Formula, Symmetry, Case, Method, Result, experiment
SrTe, P63/mmc, -, vdW-DF3-opt1, theoretical band gap 1.80 eV, SrTe (Fm-3m): smallest direct gap 3.6 eV (optical spectroscopy)
Al3 Mo4, "I4/mmm, #139", "Al-site Pb (next to 8 Al and 6 Mo), 1-in-15 replacement", GGA-PBEsol, average DOS within approximately ±0.4 eV of the Fermi level 0.525 states/eV per atom, -